Crystal, Space group, Case, Functional, Remark, Result, observed
cubic chromium disulfide, "Pa-3, no. 205", -, r²SCAN+rVV10, -, density of electronic states g(E) within roughly 0.4 eV on either side of the Fermi level 0.139 states/eV per atom; degree of spin polarisation around EF 15.43 %; maximum spin magnetic moment on a single atom 2.632 μ_B, -
rhombohedral Co3 Ge1 Ir1 Si3, "R3, no. 146", -, SCAN, doubtful: it includes the strain energy of another functional's geometry, ΔHf -0.5 eV/atom, -
hexagonal lanthanum oxide, -, "+1.5% uniaxial strain along [1-100], other dimensions held", DFT (r2SCAN), -, calculated band gap Eg 4.2 eV, "unstrained La2O3 (P-3m1): band gap = 6.0 eV (indirect, approximate)"
monoclinic Ba2 Cu2 Hf1 S5, "C2/m, no. 12", -, MACE-MPA-0 (machine-learned potential), -, shear modulus (VRH average) 27.98 GPa; aggregate Young's modulus Y (VRH) 71.82 GPa; Poisson's ratio νH in the Hill approximation 0.283; polycrystalline longitudinal sound velocity 4.138 km s⁻¹; shear sound speed (polycrystalline) 2.275 km s⁻¹; θD from the mean sound velocity 266.5 K, -
rhombohedral Co1 Cr1 La2 O6, "R-3, no. 148", -, DFT (PBEsol), doubtful, atomic volume 11 Å^3/atom, -
tetragonal B2 N1 Rh2 Sr1, "I4/mmm, no. 139", at 5 GPa, PET-OMat-S (machine-learned potential), -, atomic volume 12 Å^3/atom, -
Ca2MnO3, Immm, -, r²SCAN+rVV10, -, density of electronic states g(E) within roughly 0.2 eV on either side of the Fermi level 0.121 states/eV per atom; degree of spin polarisation around EF 4.65 %; maximum spin magnetic moment on a single atom 3.061 μ_B, -
orthorhombic As1 Ga3 In2 P4, "Imm2, no. 44", -, DFT (PBEsol), -, CBM effective mass 0.07 m₀, -
tetragonal Ni1 Ta2, "P4/nmm, no. 129", -, DFT (PBEsol), -, atomic volume 15 Å^3/atom, Ni1 Ta2 (I4/mcm): volume = 15.69 Å³/atom (diffraction)
trigonal Cd1 O6 Se1 Zr1, "P312, no. 149", on the lattice of CdTiSeO6, DFT (PBEsol), -, lowest Γ-point phonon frequency excluding acoustic modes (imaginary reported as negative) -102.0 cm⁻¹, -
tetragonal Ge1 Si3, "I-42d, no. 122", +3% uniaxial strain along [100], Tersoff (force field), without LO-TO splitting, top zone-centre optical mode 519 cm⁻¹, "Si0.75Ge0.25 (diamond-type random alloy, Fd-3m): highest zone-centre phonon = 502 cm⁻¹ (film, 300 K, Raman scattering)"
rhombohedral rubidium dibromoiodide, "R-3m, no. 166", on the lattice of CsIBr2, HSEsol, -, calculated min. direct gap 3.239 eV, -
rhombohedral Mg1 O6 W1 Zn2, "R3, no. 146", -, DFT (PBEsol), -, B0 152 GPa, -
orthorhombic Ca1 Li2 Se2 Sn1 Te2, "Fmm2, no. 42", -, PBEsol+SOC, -, directionally averaged hole effective mass (harmonic mean) 0.470 m₀, -
tetragonal K1 Na2 Rb1 Se2, "P4mm, no. 99", -, hybrid DFT (HSE06), -, calculated min. direct gap 2.978 eV, -
tetragonal Ga2 Ge1 Mg1 N4, "I-4, no. 82", -, DFT (PBEsol), -, atomic volume 12 Å^3/atom, -
tetragonal Pt2 Sc1 Sn1, "P4/mmm, no. 123", -, OFR2, -, ΔHf -0.8 eV/atom, -
hexagonal Au2 Hf1 Mg1 Si2, "P-6m2, no. 187", -, MACE-MPA-0 (machine-learned potential), -, atomic volume 17 Å^3/atom, -
wurtzite zinc oxide, -, -1% biaxial strain in the (10-10) plane, DD-PBE0, -, calculated band gap Eg 3.0 eV, unstrained ZnO (P63mc): band gap = 3.2 eV (300 K)
Ba2Rh2Si3Ge3, C2, -1.5% uniaxial strain along [001], DFT (PBEsol), -, density of electronic states g(E) within roughly 0.2 eV on either side of the Fermi level 0.411 states/eV per atom; E_strained − E_unstrained 1.791 meV/atom; uniaxial tensile stress (negative in compression) -1.895 GPa, -
monoclinic Mg6 S1 Se2 Te3, "Pm, no. 6", -1.2% biaxial strain in the (100) plane, hybrid DFT (HSE06), -, calculated min. direct gap 2.819 eV, -
InGaScAsS3, Cm, -, DFT (r2SCAN), -, mean separation ⟨d⟩ between indium and its 4 closest neighbors 2.544 Å, -
rhombohedral Ag1 Cl6 Na1 Sr2, "R3, no. 146", -, DFT (r2SCAN), -, ΔHf -2.2 eV/atom, -
trigonal Ge1 Pb6 Sn1, "P3m1, no. 156", -, DFT (PBEsol), -, ΔHf 0.3 eV/atom, -
rhombohedral Ba1 Mg1 O8 S2, "R-3, no. 148", -, DFT (PBEsol), -, C33 66.11 GPa; C44 39.54 GPa; Poisson's ratio νH in the Hill approximation 0.239; polycrystalline longitudinal sound velocity 5.115 km s⁻¹; shear sound speed (polycrystalline) 2.996 km s⁻¹; θD from the mean sound velocity 425.1 K, -
trigonal As2 Bi1 Gd3, "P-3m1, no. 164", -, LDA+U, -, calculated band gap Eg 0.0 eV, -
trigonal Al1 As3 In2, "P-3m1, no. 164", -, MS1, doubtful, density of electronic states g(E) within roughly 0.2 eV on either side of the Fermi level 0.474 states/eV per atom, -
rhombohedral I6 K1 La1 Na2, "R3, no. 146", -, DFT (PBEsol), -, "lowest Γ-point phonon frequency excluding acoustic modes (imaginary reported as negative) 26.46 cm⁻¹; relative permittivity εr (electronic contribution, averaged over directions) 3.546; orientationally averaged refractive index in the long-wavelength limit 1.883; optical birefringence (extraordinary minus ordinary) 0.008", -
BaPbZr2O6, Imm2, -, DFT (r2SCAN), -, a-axis length 5.921 Å; b lattice parameter 8.336 Å; cell length c 5.991 Å; crystal density 6.996 g/cc; average nearest-neighbor distance 2.164 Å, -
tetragonal Ag1 B1 Te2, "I-42d, no. 122", -, OFR2, -, directionally averaged hole effective mass (harmonic mean) 0.226 m₀, -
tetragonal Fe1 Pb2, "I4/mcm, no. 140", -, DFT (r2SCAN), -, B0 59 GPa, -
tetragonal Al4 N1 P2 Sb1, "P-4m2, no. 115", -, DFT (r2SCAN), -, ΔHf -0.5 eV/atom, -